Simulation summary

HSE06 hybrid DFT run on AgGaSe2 (Amm2, orthorhombic) finished: computed band gap = 0.00 eV [measured: AgGaSe2 (chalcopyrite, I-42d): band gap = 1.8 eV (298 K, direct)]
PET-OMAD-S (machine-learned potential) run on zinc-blende MgSe (F-43m, cubic), under an applied pressure of 1 GPa finished: shear modulus (VRH average) = 11.07 GPa, VRH-averaged elastic modulus E = 30.90 GPa, elastic stiffness coefficient c11 = 57.02 GPa, elastic stiffness coefficient c12 = 45.36 GPa, elastic stiffness coefficient c44 = 16.99 GPa, polycrystalline Poisson's ratio ν (Hill average) = 0.395
GW (G0W0@r²SCAN) run on BaHfSb2O8 (C2/m, monoclinic), lattice parameters set to BaHfAs2O8 values finished: computed min. direct gap = 4.703 eV
MACE-MPA-0 (machine-learned potential) run on Ba2SrMn2O8 (R-3m, rhombohedral), -1.5% (0001) biaxial strain finished: total energy per atom referenced to zero strain = 2.449 meV/atom, mean biaxial stress (tension positive) = -1.746 GPa
r2SCAN meta-GGA run on TiRhPdCu (Pmmm, orthorhombic) finished: formation enthalpy = -0.59 eV per atom
rev-vdW-DF2 run on Pt3Au6ZnHg2 (Cmm2, orthorhombic), +2% (100) biaxial strain finished: computed band gap = 0.00 eV
r2SCAN meta-GGA run on RuSbAs (P2_1/c, monoclinic) finished: mass per unit volume = 8.297 g cm⁻³, ⟨dNN⟩ = 2.484 Å, lattice parameter a = 6.374 Å, b-axis length = 6.350 Å, cell parameter along the c axis = 6.395 Å, conventional-cell β = 112.9 deg [measured: RuSbAs (loellingite, Pnnm): density = 8.45 g/cm³ (298 K)]
MACE-MPA-0 (machine-learned potential) run on NbV2Pd3 (P4/mmm, tetragonal) finished: elastic stiffness coefficient c44 = 108.6 GPa, polycrystalline Poisson's ratio ν (Hill average) = 0.318, longitudinal wave speed cL in a polycrystal = 5.514 km s⁻¹, S-wave velocity of the polycrystalline material = 2.848 km s⁻¹, Debye temperature from elastic constants = 385.7 K
r2SCAN meta-GGA run on PdZn2 (P-3m1) finished: density of states within about 0.2 eV of the Fermi energy = 0.320 states/eV per atom, average band velocity magnitude at EF = 9.153 10⁵ m/s
LAK run on SrRh2Ge2 (I4/mmm) finished: density of states within about 0.2 eV of the Fermi energy = 0.293 states/eV per atom
vdW-DF3-opt1 run on ZnGa2SnAs4 (I-42m) finished: formation enthalpy = -0.26 eV per atom
GGA-PBEsol run on MgZn6Se7 (R3m, rhombohedral) finished: direction-averaged hole mass mh (harmonic mean) = 0.275 mₑ, shear modulus (VRH average) = 25.58 GPa, VRH-averaged elastic modulus E = 67.46 GPa, elastic stiffness coefficient c11 = 103.3 GPa, elastic stiffness coefficient c12 = 44.17 GPa
HSE06 hybrid DFT run on W3Ti (Pmm2, orthorhombic) (remark: doubtful) finished: density of states within about 0.2 eV of the Fermi energy = 0.633 states/eV per atom
r2SCAN meta-GGA run on Gd3Ag2Al (P4/mmm, tetragonal) finished: magnetic moment = 3.76 μ_B/atom
GGA-PBEsol run on MgCdSeS (Pmm2) finished: highest zone-center phonon frequency of the computed cell = 268.6 1/cm, enthalpy of mixing ΔH_mix from the Pmmn end members MgCdS2 and MgCdSe2 = 18.38 meV/atom
HISS run on Rh3Co (Pm-3m, cubic) (remark: doubtful) finished: lowest optical-branch frequency at the BZ center (negative for an imaginary mode) = 167.4 1/cm
GGA-PBEsol run on BaCo2Sn2 (I4/mmm, tetragonal) finished: density of states within about 0.2 eV of the Fermi energy = 0.684 states/eV per atom, spin polarization around the Fermi energy = 19.52 %, shear modulus (VRH average) = 23.19 GPa, VRH-averaged elastic modulus E = 61.91 GPa, elastic stiffness coefficient c11 = 114.5 GPa, elastic stiffness coefficient c12 = 31.98 GPa
GGA-PBEsol run on BeZn2Te3 (P3m1), at 1 GPa finished: static dielectric constant ε0 = 10.3
r2SCAN meta-GGA run on Rb2AgNbO4 (I-42m, tetragonal) (remark: without LO-TO splitting) finished: maximum zone-center phonon frequency (no LO-TO splitting) = 803 1/cm
DFT-LDA run on ordered CdSe0.5Te0.5 (P3m1, trigonal) (remark: without LO-TO splitting) finished: maximum zone-center phonon frequency (no LO-TO splitting) = 183 1/cm
PET-OMat-S+D3(BJ) (machine-learned potential) run on Sc2SbAsO6 (R3m), +1.6% biaxial strain in the (10-10) plane finished: mean atomic volume = 15.0 Å^3/atom
PET-OMAD-S (machine-learned potential) run on ScHfSnN (P-3m1, trigonal) finished: elastic stiffness coefficient c44 = 72.21 GPa, polycrystalline Poisson's ratio ν (Hill average) = 0.279, longitudinal wave speed cL in a polycrystal = 4.843 km s⁻¹, S-wave velocity of the polycrystalline material = 2.683 km s⁻¹, Debye temperature from elastic constants = 350.6 K
PET-MAD-S 1.6 (machine-learned potential) run on TiTaWGa (F-43m, cubic) finished: bulk elastic modulus = 169 GPa
r2SCAN meta-GGA run on β-cristobalite SiO2 (I-42d, tetragonal) finished: mean atomic volume = 15.0 Å^3/atom [measured: SiO2 (P3221): volume = 12.56 Å³/atom (298 K, diffraction)]